Simulation summary

According to PW91, SnSiGe2 [R3m] (+1% biaxial strain in the (10-10) plane) has a theoretical band gap of 0.0 eV.

According to DFT (LDA), monoclinic In2Ga3N5 [C2] has a theoretical band gap of 0.7 eV. Experiment gives In2Ga3N5 (alloy, P63mc) a band gap of 2.05 eV (film, optical transmission).

According to PBE+D3(BJ), hexagonal GeSiC2 [P-6m2] has a theoretical band gap of 1.3 eV.

At the DFT (PBE) level, trigonal ZnMn3Te4 [P-3m1] shows a theoretical band gap of 0.0 eV.

At the HSE06@PBE level, orthorhombic InGaP2 [Fdd2] shows a theoretical band gap of 2.0 eV. Measurements on InGaP2 (alloy, F-43m) find a band gap of 1.9 eV (295 K).

At the HSE06+D3(BJ)-ATM level, orthorhombic Ca2Ga2O5 [Ima2] (using the Ca2In2O5 cell parameters) shows a theoretical band gap of 2.7 eV.

At the DFT (PBE) level, tetragonal NiGa2Se4 [I-42m] (+1% isotropic strain within the (001) plane) shows a theoretical band gap of 0.0 eV.

According to DFT (PBEsol), cubic Ni7Au [Fm-3m] has a theoretical band gap of 0.0 eV.

At the DFT (PBEsol) level, a sheet of WSSe shows a theoretical band gap of 1.8 eV.

According to PBE0@PBE, trigonal zirconium silicate [P321] has a theoretical band gap of 7.1 eV. When ZrSiO4 (amorphous) is measured, the band gap is 6.0 eV.

At the HSE06@PBE level, monoclinic SiGeO4 [P21] shows a theoretical band gap of 6.2 eV.

At the GW (G0W0 from LDA) level, trigonal Na2AgI3 [P-3m1] (+1.6% isotropic strain within the (0001) plane) shows a theoretical band gap of 3.8 eV.

At the r2SCAN+rVV10 level, trigonal HfZrNbSe6 [P3m1] (using the HfZrNbS6 cell parameters) shows a theoretical band gap of 0.0 eV.

At the DFT (PBEsol) level, ZrHfO4 [P21/c] (-2.25% uniaxial strain along [001], other dimensions held) shows a theoretical band gap of 3.8 eV.

At the DFT (LDA) level, tetragonal NbPtSiP [P4/nmm] shows a theoretical band gap of 0.0 eV.

At the DFT (PBEsol) level, zinc blende aluminum phosphide [F-43m] (using the GaP cell parameters) shows a theoretical band gap of 1.4 eV. Experimentally, unstrained AlP (F-43m) has a band gap of 2.45 eV (300 K, indirect).

At the GW (G0W0 from PBE) level, zinc-blende AlAs [F-43m] (+1% biaxial strain in the (001) plane) shows a theoretical band gap of 2.0 eV. As measured, unstrained AlAs (zincblende, F-43m) has a band gap of 2.15 eV (300 K, indirect).

According to DFT (PBE), Y2Ni2BiSb [R3m] (+3% biaxial strain in the (0001) plane, other dimensions held) has a theoretical band gap of 0.2 eV.

At the GW (G0W0 from PBEsol) level, rhombohedral In2SeS [R3m] shows a theoretical band gap of 1.1 eV.

According to DFT (PBEsol), InGaAl2Sb4 [P3m1] (P3m1 order with 40% unlike pairs) has a theoretical band gap of 0.0 eV.

At the HSE06@PBE level, orthorhombic InAlN2 [Pmc21] (+2.4% equibiaxial strain in (001), other strain components zero) shows a theoretical band gap of 2.1 eV. In the lab, Al0.5In0.5N (alloy, wurtzite, P63mc) shows an optical gap of 2.56 eV (film, sputtered on sapphire, degenerate n-type 10^20-10^21 cm-3, Burstein-Moss shifted).

At the optB88-vdW level, tetragonal TaTiIr2 [P4/mmm] shows a theoretical band gap of 0.0 eV.

According to PBE0, trigonal GaAlSb2 [P3m1] (-3% isotropic strain within the (11-20) plane) has a theoretical band gap of 1.1 eV.

At the rSCAN level, tetragonal Fe6CoMnNi2 [P4mm] shows a theoretical band gap of 0.0 eV.